First-principles data

Q: What does BLYP give for chalcopyrite CdGeAs2 (I-42d, tetragonal)?
A: The K0 is 43 GPa.
Experimentally, CdGeAs2 (I-42d) has a bulk modulus of 69.9 GPa (from the measured elastic constants of Hailing et al. 1982).

Task: estimate the BLYP result for B2 FeAl.
Answer: K0 162 GPa
When FeAl (Pm-3m) is measured, the bulk modulus is 152 GPa.

Task: estimate the PBEsol result for 2H-MoSe2.
Answer: K0 40 GPa
Experiment gives it a bulk modulus of 45.7 GPa.

Task: estimate the PBE result for Ca4LaO(BO3)3 (Cm, monoclinic).
Answer: K0 92 GPa